First-principles data

In$_3$GaP$_2$As$_2$ (010) (Cm, No. 8), film 8.3 angstroms in thickness by HSE06@PBE => valence band maximum below the vacuum level 5.46 eV
CrMoN$_2$ (P6$_3$/mmc, No. 194), $\mathrm{Vac_{Cr}}$[0] center, 32-site supercell by DFT (PBEsol) => mean density of states in a window of roughly ±0.4 eV centred on E$_F$ 0.524 states/eV per atom, degree of spin polarisation around E$_F$ 3.36 %, cell spin magnetic moment 3.411 μ_B, maximum spin magnetic moment on a single atom 0.830 μ_B
In$_2$AlGaS$_6$ (R3, No. 146), $\mathrm{Vac_{In}}$[0] center (site 1 of 2), 30-atom cell, chemical potentials of the pure elements by DFT (PBEsol) (remark: doubtful) => ΔE$_f$ 3.75 eV
Co$_3$Pd (100) (Imm2, No. 44), film 7.7 angstroms in thickness by SevenNet-0 (machine-learned potential) => E$_{surf}$ 2.04 J/m^2
B2CTe (R3m), sheet, 1 layer by r2SCAN+rVV10+SOC (remark: doubtful: it includes the strain energy of another functional's geometry) => E$_{form}$ 0.82 eV/atom
GeSiO4 (I-4) by HSE06 hybrid DFT => calculated largest energy gap near the Fermi level 6.336 eV, calculated energy gap between occupied and unoccupied states 6.336 eV
MgGeN2 (P3m1), (11-20) surface, 4.9 Å film by r2SCAN+D3(BJ) => electron affinity (EA) 4.18 eV
K2Ba3Sr3 (R3m) by DFT (PBE) => lattice constant a 7.074 Å, c 34.65 Å, mass density 2.498 g cm⁻³, avg. NN distance r$_{NN}$ 4.301 Å, minimum atomic pair distance r$_{min}$ 4.291 Å
InGa$_3$PAs$_2$Sb (Pmm2, No. 25) by HSE06 hybrid DFT => calculated band-gap energy 1.05 eV
3R-WS$_2$, 2D form, 3 layers thick by vdW-DF => conduction-band effective mass 0.34 m_e
tetragonal BiOBr (P4/nmm), neutral Bi vacancy, 24-atom cell, from the pure elements by PET-OMat-S+D3(BJ) (machine-learned potential) => ΔE$_f$ 6.76 eV
Li$_4$GeO$_4$ (Cmcm, No. 63), $\mathrm{Vac_{O}}$[0] center (site 2 of 2), 36-atom cell, chemical potentials of the pure elements by AM05 (remark: doubtful: it includes the strain energy of another functional's geometry) => ΔE$_f$ 4.32 eV
Ag (Fm-3m) by EAM (force field) => G$_{Hill}$ 29.83 GPa, isotropic Young's modulus in the Voigt–Reuss–Hill (VRH) scheme 81.69 GPa, elastic modulus C$_{11}$ 124.7 GPa, elastic modulus C$_{12}$ 93.77 GPa, elastic modulus C$_{44}$ 46.23 GPa, Poisson's ratio (Hill) 0.369 [measured: shear modulus 30.3 GPa (fcc), Young's modulus 83 GPa (bulk reference value), C11 123 GPa, C12 93.4 GPa (fcc, 298 K), C44 46.1 GPa (A1, single crystal, 298 K, adiabatic), Poisson's ratio 0.366 (300 K)]
SnO (Pnma, No. 62), 2D form, 1 layer thick by rVV10 => calculated band-gap energy 2.52 eV [measured: SnO (P4/nmm): optical gap 4.2 eV (nanostructure, 1 layer, electron energy-loss onset)]
Sr$_2$PH (11$\bar{2}$0) (P3m1, No. 156), film 8.8 angstroms in thickness by HSE06 hybrid DFT => electron affinity (EA) 1.71 eV
NbMnGe$_4$ (100) (C2/m, No. 12), film 4.2 angstroms in thickness by MACE-MPA-0 (machine-learned potential) => E$_{surf}$ 0.81 J/m^2
Pb3SSeTe (P3m1) by DFT-LDA => lattice constant a 4.297 Å, c 10.52 Å, mass density 8.489 g cm⁻³, avg. NN distance r$_{NN}$ 2.995 Å, minimum atomic pair distance r$_{min}$ 2.932 Å
Si$_3$H (P$\bar{3}$m1, No. 164), 2D form, 1 layer thick by HSEsol => calculated smallest direct gap 2.096 eV
Al$_3$InO$_6$ (R3, No. 146) by SevenNet-l3i5 (machine-learned potential) => K$_0$ 201 GPa
löllingite (FeAs$_2$), (010) facet, film 14.7 angstroms in thickness by DFT-LDA => vacuum work function 5.20 eV
InSbSTe2 (R3m), sheet, 2 layers by DFT-LDA (remark: doubtful) => vacuum work function 5.79 eV
MnFe$_2$Ni$_9$ (P4/mmm, No. 123) by vdW-DF-C09 => mean density of states in a window of roughly ±0.4 eV centred on E$_F$ 0.850 states/eV per atom, degree of spin polarisation around E$_F$ -31.19 %, maximum spin magnetic moment on a single atom 3.195 μ_B
CdHgSSe (R3m, No. 160) by DFT (PBE) => average volume per atom 28.6 Å³/atom
Cd$_2$HgSeTe$_2$ (11$\bar{2}$0) (P3m1, No. 156), film 6.7 angstroms in thickness by DFT (PBE) (remark: doubtful: it includes the strain energy of another functional's geometry) => E$_{surf}$ 0.18 J/m^2